When SbAs (R3m) is measured, a = 4.066, c = 10.889 Å (single crystal, 295 K, single-crystal X-ray diffraction). According to rev-vdW-DF2, antimony arsenide (SbAs) in R3m, rhombohedral has an a of 4.090 angstrom and a c lattice constant of 10.906 angstrom.
Measurements on CdMoTeO6 (P-421m) find a = 5.284 Å (tetragonal). At the RPBE level, CdMoTeO6 in P-421m (remark: it relaxed far from the starting structure) shows an a of 5.400 angstrom and a c lattice constant of 10.704 angstrom.
As measured, MgFe2O4 (spinel, Fd-3m) has a refractive index of 2.35 (at 589 nm). At the hybrid DFT (HSE06) level, MgFe2O4 in Imma (on the r2SCAN+rVV10 structure) (remark: on the structure from r²SCAN+rVV10, of the electrons alone, at long wavelengths) shows a refractive index of 2.17 and a birefringence of 0.0745.
As measured, MnF2 (P42/mnm) has a highest zone-centre phonon of 480.5 cm⁻¹ (rutile, antiferromagnetic, 5 K, Raman scattering). According to rVV10, rutile manganese(II) fluoride in P42/mnm, tetragonal (remark: without LO-TO splitting) has a top zone-centre optical mode of 452 cm^-1.
In experiments on Bi2Te3 (R-3m), the smallest direct gap is 0.18 eV. At the G₀W₀@r²SCAN level, rhombohedral bismuth telluride in R-3m, rhombohedral (on the r2SCAN+rVV10 structure) shows a calculated lowest direct bandgap of 0.88 eV.
When ZnNd2BaO5 (I4/mcm) is measured, the static permittivity is 22.6 (ceramic, microwave frequency). According to revPBE, ZnNd2BaO5 in I4/mcm, tetragonal has a static dielectric constant κ of 37.
At the DFT (LDA) level, YbTe in Fm-3m shows a polycrystalline shear modulus G of 34.4 GPa, a Young's modulus of a randomly oriented polycrystal of 84.0 GPa, a Poisson coefficient ν in the isotropic approximation of 0.220, a second-order elastic constant C11 of 138 GPa, a second-order elastic constant C12 of 6.0 GPa and a second-order elastic constant C13 of 6.0 GPa.
Measurements on Sb2Te3 (R-3m) find a refractive index of 9 (trigonal). At the hybrid DFT (HSE06) level, rhombohedral Sb2Te3 in R-3m (on the r2SCAN+rVV10 structure) (remark: on the structure from r²SCAN+rVV10, of the electrons alone, at long wavelengths) shows a refractive index of 5.82 and a birefringence of 1.53.